In the lab, BaTeO3 (P21/m) shows a band gap of 3.7 eV (powder, diffuse reflectance). hybrid DFT (HSE06) predicts that rhombohedral BaTeO3 [R-3] has a calculated band gap of 5.27 eV.